Calculated properties

LaTaO4 in Cmc21 (-3.6% biaxial strain in the (010) plane) was studied in DFT-PBEsol, where its wavenumber of the lowest-lying optical phonon at the Brillouin zone centre (negative if imaginary) equals 53.38 1/cm, its mean electronic dielectric constant ε_∞ equals 5.122 and its long-wavelength index of refraction (isotropic average) equals 2.263. Measurements on unstrained LaTaO4 (monoclinic P21/c) find an electronic permittivity of 4.63 (ceramic, 300 K, infrared reflectivity fit). Within PET-OMat-S (machine-learned potential), Pb3S2Se in C2/c, No. 15 is found to have a wavenumber of the lowest-lying optical phonon at the Brillouin zone centre (negative if imaginary) of 14.27 1/cm.